* SnAu2Y2Ge in #156, (1,1) superlattice: r2SCAN (remark: doubtful) mean density of states in a window of roughly ±0.4 eV centred on E_F 0.144 states/eV per atom
* SnTaC2 in #156, (2,2) superlattice: WC mean density of states in a window of roughly ±0.4 eV centred on E_F 0.238 states/eV per atom
* FeSrO2 in #123: r2SCAN mean density of states in a window of roughly ±0.4 eV centred on E_F 0.300 states/eV per atom, degree of spin polarisation around E_F -61.97 %, maximum site-projected spin moment 3.267 Bohr magnetons; vs experiment: ordered moment = 3.6 μB (for Fe, at 10 K, by neutron diffraction, on a powder)
* GaAlTi4C2 in #187, (1,1) superlattice: PBE mean density of states in a window of roughly ±0.4 eV centred on E_F 0.383 states/eV per atom
* Ni3Sn in #59: LDA (VWN) mean density of states in a window of roughly ±0.4 eV centred on E_F 0.774 states/eV per atom
* ZrTiCl2F2 in P-6m2, 1 + 1 superlattice: PBEsol mean density of states in a window of roughly ±0.4 eV centred on E_F 0.729 states/eV per atom, degree of spin polarisation around E_F 38.85 %, maximum site-projected spin moment 1.087 Bohr magnetons
* Al4RuCuNbTi in #25, (1,1) superlattice: WC mean density of states in a window of roughly ±0.4 eV centred on E_F 0.613 states/eV per atom
* ordered Hf0.5Zr0.5H2 in #166: LDA mean density of states in a window of roughly ±0.4 eV centred on E_F 0.298 states/eV per atom
* Zn2AgAuMg2 in #187: MS2 mean density of states in a window of roughly ±0.4 eV centred on E_F 0.275 states/eV per atom
* MoTiSi2 in #187: rSCAN mean density of states in a window of roughly ±0.4 eV centred on E_F 0.536 states/eV per atom
* PtIrW2Mo2Nb2 in #1, (2,2) superlattice: r2SCAN mean density of states in a window of roughly ±0.4 eV centred on E_F 0.965 states/eV per atom
* ordered W0.5Mo0.5Co3 in #187: PBE mean density of states in a window of roughly ±0.4 eV centred on E_F 0.893 states/eV per atom, degree of spin polarisation around E_F -5.17 %, maximum site-projected spin moment 0.383 Bohr magnetons
* Ta2WNbS3Te3Se2 in #156, (1,1) superlattice: r2SCAN mean density of states in a window of roughly ±0.4 eV centred on E_F 0.585 states/eV per atom
* Ti4Si2PbGe in #47, (1,1) superlattice: PBEsol+SOC (remark: doubtful: the cell's symmetry or starting geometry may have kept it from a lower structure) mean density of states in a window of roughly ±0.4 eV centred on E_F 0.742 states/eV per atom
* PtTiSiGe in #4, (2,2) superlattice: optB88-vdW (remark: doubtful: differences from other cells or methods may come from unequal k-meshes, smearings or other settings) mean density of states in a window of roughly ±0.4 eV centred on E_F 0.469 states/eV per atom
* Au3Ir2 in #71: r2SCAN mean density of states in a window of roughly ±0.4 eV centred on E_F 1.102 states/eV per atom
* Sn2CSi in #115: r2SCAN+D3(BJ) mean density of states in a window of roughly ±0.4 eV centred on E_F 0.095 states/eV per atom
* TaNbN2 in P321: r2SCAN+rVV10 mean density of states in a window of roughly ±0.4 eV centred on E_F 0.102 states/eV per atom
* ZrAlFe4 in F-43m, 1 + 1 superlattice: SCAN mean density of states in a window of roughly ±0.4 eV centred on E_F 0.632 states/eV per atom, degree of spin polarisation around E_F -7.71 %, maximum site-projected spin moment 1.994 Bohr magnetons
* AgAl in #51, (3,3) superlattice: WC mean density of states in a window of roughly ±0.4 eV centred on E_F 0.268 states/eV per atom
* MoTiSSe2Te in #6, (1,1) superlattice: LDA mean density of states in a window of roughly ±0.4 eV centred on E_F 0.364 states/eV per atom
* HfTiPdZn in P4/mmm, 2 + 2 superlattice: PBEsol mean density of states in a window of roughly ±0.4 eV centred on E_F 0.946 states/eV per atom
* BiBa2 in #139: PBEsol mean density of states in a window of roughly ±0.4 eV centred on E_F 0.725 states/eV per atom
* NiCoFe2Be2Si2 in #115, (2,2) superlattice: revPBE mean density of states in a window of roughly ±0.4 eV centred on E_F 0.371 states/eV per atom
* Cu2InSb in Pmn21: LDA mean density of states in a window of roughly ±0.4 eV centred on E_F 0.320 states/eV per atom
* Hf2Zn in I4/mmm: LDA mean density of states in a window of roughly ±0.4 eV centred on E_F 0.776 states/eV per atom
* PtMnTe2 in #51: r2SCAN mean density of states in a window of roughly ±0.4 eV centred on E_F 0.533 states/eV per atom, degree of spin polarisation around E_F -15.61 %, maximum site-projected spin moment 3.686 Bohr magnetons
* Rh in Fm-3m: r2SCAN+rVV10 mean density of states in a window of roughly ±0.4 eV centred on E_F 1.298 states/eV per atom, orientationally averaged unscreened plasma frequency 10.33 eV, orientationally averaged ρλ figure of merit 3.235 10⁻¹⁶ Ω m²; vs experiment: plasma energy = 5.19 eV (from infrared Drude fit, optical); Rh (Fm-3m): product of resistivity and mean free path = 4.5 10⁻¹⁶ Ω m² (film, by Fuchs' model, Fuchs-Sondheimer fit of resistivity against thickness)
* CoMoTa2 in #225: PW91 mean density of states in a window of roughly ±0.4 eV centred on E_F 0.710 states/eV per atom, degree of spin polarisation around E_F 27.28 %, maximum site-projected spin moment 0.949 Bohr magnetons
* SnBa2GeO6 in #123, (1,1) superlattice: PBE (remark: doubtful) mean density of states in a window of roughly ±0.4 eV centred on E_F 0.057 states/eV per atom
* Nb2Ti2ZrHfN6 in #156, (1,1) superlattice: LDA (VWN) mean density of states in a window of roughly ±0.4 eV centred on E_F 0.396 states/eV per atom
* NiPdPtMn in #47: PBE mean density of states in a window of roughly ±0.4 eV centred on E_F 0.915 states/eV per atom, degree of spin polarisation around E_F 12.02 %, maximum site-projected spin moment 3.420 Bohr magnetons